First-principles data

We ran PBEsol on Hf₄CN₃ [R3̄m] (+3% uniaxial strain along [0001], other dimensions held) and found that its nearest-neighbor distance averaged over all atoms is 2.270 Å, its shortest N–X distance (X in the first shell) is 2.270 Å and its first-shell N bond distance (max.) is 2.325 Å.
We ran LDA on Cd₂HgSe₃ [P3m1] and found that its volume per atom is 27.7 A^3/atom.
When CaPb₃ [Pm3̄m] is calculated with PBEsol, the volume per atom is 28.7 A^3/atom. In experiments on CaPb3 (Pm-3m), the volume is 29.25 Å³/atom (diffraction).
We ran PBEsol on La₃FeAl₂O₉ [P4/mmm] (at 8 GPa) and found that its DOS within ~0.4 eV of EF is 0.177 states/eV per atom and its DOS spin polarization near EF is -60.02 %.
When AuTlSe2 [I-4m2] (+0.5% biaxial strain in the (001) plane) is calculated with optB88-vdW, the volume per atom is 26.9 A^3/atom.
We ran PBEsol on CdZnAsI [R3m] and found that its lattice parameter a is 4.430 Å, its lattice constant c is 21.38 Å, its crystal density is 5.205 g/cm3, its nearest-neighbor distance averaged over all atoms is 2.525 Å, its shortest I–X distance (X in the first shell) is 2.865 Å and its first-shell I bond distance (max.) is 2.865 Å.
When CdMgAuSn [F4̄3m] is calculated with PBEsol, the volume per atom is 20.6 A^3/atom.
When GeSi₅C₅Sn [R3] (+2% biaxial strain in the (0001) plane) is calculated with MS2, the average electron effective mass is 0.36 m_0.
When 2H-tungsten diselenide [P6₃/mmc] (-1.6% uniaxial strain along [1-100]) is calculated with PBE+D3(BJ), the average strain perpendicular to the loading direction is 0.272 %.
When ZrO2 [P42/nmc] (at 1.5 GPa) is calculated with r2SCAN, the volume per atom is 11.2 A^3/atom. In the lab, ZrO2 (P42/nmc) at ambient pressure shows a volume of 11.13 Å³/atom (diffraction).
When W₃Ta₅ [Cmm2] is calculated with PET-OMat-S (machine-learned potential) (remark: without LO-TO splitting), the maximum zone-center phonon frequency (no LO-TO splitting) is 186 cm^-1.
When In₄NPAs₂ [P4̄2m] (at 2 GPa) is calculated with PBEsol (remark: doubtful), the DOS within ~0.2 eV of EF is 0.069 states/eV per atom.
We ran PET-MAD-S 1.6 (machine-learned potential) on Hf₂VNbSi₄ [Pmmm] (remark: without LO-TO splitting) and found that its maximum zone-center phonon frequency (no LO-TO splitting) is 377 cm^-1.
When TiSi2C3 [I-4m2] (-2% biaxial strain in the (001) plane) is calculated with HSEsol, the theoretical minimum vertical band gap is 1.603 eV.
We ran LDA on Ge2Sb2O5 [P-3m1] and found that its volume per atom is 14.0 A^3/atom.
When 1T-tin diselenide is calculated with r²SCAN+rVV10, the theoretical band gap Eg is 0.90 eV. Experiment gives SnSe2 (P-3m1) a band gap of 1.0 eV (n-type).
When molybdenum is calculated with PBE, the DOS within ~0.2 eV of EF is 0.618 states/eV per atom and the average Fermi velocity is 7.982 10⁵ m/s.
We ran PBE on Co₁₀NiIr [P3m1] and found that its volume per atom is 11.3 A^3/atom.
When Nb₂CN [Imm2] (+1.5% biaxial strain in the (001) plane, other dimensions held) is calculated with PBE, the nearest-neighbor distance averaged over all atoms is 2.250 Å, the shortest C–X distance (X in the first shell) is 2.266 Å and the first-shell C bond distance (max.) is 2.290 Å.
We ran SevenNet-l3i5 (machine-learned potential) on a sheet of ordered InCl₀.₅Br₀.₅ (+1% biaxial strain in its plane) and found that its strain energy per atom is 0.581 meV/atom and its mean in-plane stress (σxx + σyy)/2 (negative in compression) is 0.172 N/m.
We ran MACE-MPA-0 (machine-learned potential) on W₂MnSi [Fm3̄m] (remark: not the ground state) and found that its ΔEf is 0.09 eV/atom.
We ran r2SCAN on magnesium oxide [F4̄3m] and found that its volume per atom is 11.9 A^3/atom. Experimentally, MgO (Fm-3m) has a volume of 9.35 Å³/atom (300 K, diffraction).
When wurtzite aluminum arsenide [P6₃mc] is calculated with PBEsol, the εs is 11.5. When AlAs (F-43m) is measured, the static permittivity is 10.06 (300 K).
We ran LDA on CdHgS2 [P3m1] (+0.75% biaxial strain in the (0001) plane) and found that its strain energy per atom is 0.797 meV/atom and its average in-plane stress (tensile positive) is 0.691 GPa.
We ran LDA on SnCd₂Se₃ [I4/mmm] (+2.4% biaxial strain in the (100) plane) and found that its DOS within ~0.2 eV of EF is 0.207 states/eV per atom.
We ran r²SCAN+rVV10 on Al₂TaSbO₈ [Cm] and found that its theoretical band gap Eg is 3.58 eV.
When Cs₂NaAlCl₆ [Fm3̄m] (-3% biaxial strain in the (001) plane, other dimensions held) is calculated with PBEsol (remark: doubtful), the hole effective mass mh* harmonically averaged over directions is 1.409 m_0 and the strain energy per atom is 9.792 meV/atom.
When RhAl3 [Pm-3m] is calculated with PBE, the DOS within ~0.2 eV of EF is 0.326 states/eV per atom, the average Fermi velocity is 5.993 10⁵ m/s, the GH is 45.33 GPa, the Hill Young's modulus EH is 122.6 GPa, the c11 is 203.8 GPa and the c12 is 104.9 GPa.
When KMgBi [P4/nmm] is calculated with revTPSS, the ΔEf is -0.49 eV/atom.
We ran PET-OMAD-S (machine-learned potential) on AgY₂Ge₂ [P4/mbm] (-1% biaxial strain in the (100) plane) and found that its strain energy per atom is 1.771 meV/atom and its average in-plane stress (tensile positive) is -1.328 GPa.
When Ru₃Sb₄ [C2/m] is calculated with PBE, the DOS within ~0.2 eV of EF is 0.570 states/eV per atom.
We ran RPBE on SrZn2 [Fd-3m] (remark: without LO-TO splitting) and found that its maximum zone-center phonon frequency (no LO-TO splitting) is 137 cm^-1.